DFT results

MACE-MPA-0 (machine-learned potential) predicts that trigonal HfW5CN5 in P3m1, no. 156 has a volume of 10 Å3/atom.
Measurements on unstrained ZnS (F-43m) find a volume of 19.09 Å³/atom (diffraction). DFT (PBEsol) gives zinc-blende ZnS in F-43m (-1.5% biaxial strain in the (110) plane) a volume of 19 Å3/atom.
PBE+D4 predicts that monoclinic ordered In0.5Ga0.5As0.5Sb0.5 in Pm, no. 6 has a volume of 29 Å3/atom.
vdW-DF-cx gives hexagonal ordered W0.5Mo0.5NBr in P-6m2, no. 187 a volume of 15 Å3/atom.